First-principles data

With DFT (PBE), we obtain for EuFe2As2 (I4/mmm) (remark: doubtful) an average DOS within approximately ±0.2 eV of the Fermi level of 0.909 states/eV per atom and a degree of spin polarisation around E_F of 40.24 %.

In the lab, Si (diamond, Fd-3m) shows a highest zone-centre phonon of 521 cm⁻¹ (Raman scattering). With SCAN, we obtain for β-tin Si (remark: without LO-TO splitting) a highest Γ-point phonon frequency of 342 cm-1.

Calculations on Heusler TiNi2In ((001)-plane biaxial strain: +1.5%) with DFT (PBEsol) yield an average DOS within approximately ±0.2 eV of the Fermi level of 0.872 states/eV per atom, an avg. Fermi velocity v_F of 2.730 10⁵ m/s, a total energy per atom referenced to zero strain of 2.839 meV per atom and an average in-plane stress (tensile positive) of 2.229 GPa.

With DFT (PBE), we obtain for Ga1 Mn1 Pt1 (F-43m, #216) (remark: not the ground state) a heat of formation of -0.37 eV per atom.

Calculations on N8 Pb1 Si5 (R-3m, #166) with DFT (PBE) yield an atomic volume of 9.6 Å3/atom.

Calculations on Ag2 In1 (P63/mmc, #194) with DFT (PBEsol) yield an average DOS within approximately ±0.2 eV of the Fermi level of 0.226 states/eV per atom.

With DFT (PBE), we obtain for Ge1 Si3 Ta1 W1 (P4mm, #99) a density of states at the Fermi level of 0.221 states/eV per atom.

With r2SCAN meta-GGA, we obtain for F7 Fe2 Rb1 (Cmmm, #65) a largest on-site spin moment of 4.250 μB.

When Ru (P63/mmc) is measured, the volume is 13.57 Å³/atom (diffraction). Calculations on Ru with DFT-LDA yield an atomic volume of 13.1 Å3/atom.

In experiments on unstrained ZrSiO4 (I41/a), the volume is 10.09 Å³/atom (diffraction). Calculations on reidite (ZrSiO4) ((001)-plane biaxial strain: +1%) with rigid-ion Morse (force field) yield an atomic volume of 10.1 Å3/atom.

With DFT (PBE), we obtain for CoWP (Pnma) a lattice parameter a of 5.790 Å, a cell parameter along the b axis of 3.759 Å, a c-axis length of 6.754 Å, a crystallographic density D_x of 12.37 g cm⁻³, a mean nearest-neighbour (NN) spacing of 2.256 Å and a shortest Co nearest-neighbour distance of 2.192 Å.

Calculations on tetragonal PbTiO3 with r2SCAN meta-GGA yield a computed band-gap energy of 2.15 eV.

Calculations on ordered Sc0.5Al0.5N (C2/m, #12) ((010) biaxial strain, ε_∥ = +1.6%, ε_⊥ = 0) with DFT (PBEsol) yield a mean nearest-neighbour (NN) spacing of 2.109 Å, a shortest N nearest-neighbour distance of 2.061 Å and a longest center-to-vertex distance in the N coordination polyhedron of 2.288 Å.

With MS2, we obtain for Ag2 F1 Te2 Y1 (Cmmm, #65) (remark: doubtful: it includes the strain energy of another functional's geometry) a heat of formation of -1.14 eV per atom.

With DFT (PBE), we obtain for HfW2N3 (P2/m) (at 2.5 GPa) an average DOS within approximately ±0.4 eV of the Fermi level of 0.528 states/eV per atom.

With PET-OMat-S (machine-learned potential), we obtain for Ge1 Pb1 (F-43m, #216) (under 4 GPa pressure) an arithmetic mean of the Voigt and Reuss shear moduli of 21.73 GPa, a polycrystalline Young's modulus (Hill) of 57.37 GPa, an elastic stiffness constant C11 of 70.17 GPa, an elastic stiffness constant C12 of 44.58 GPa and an elastic stiffness constant C44 of 30.98 GPa.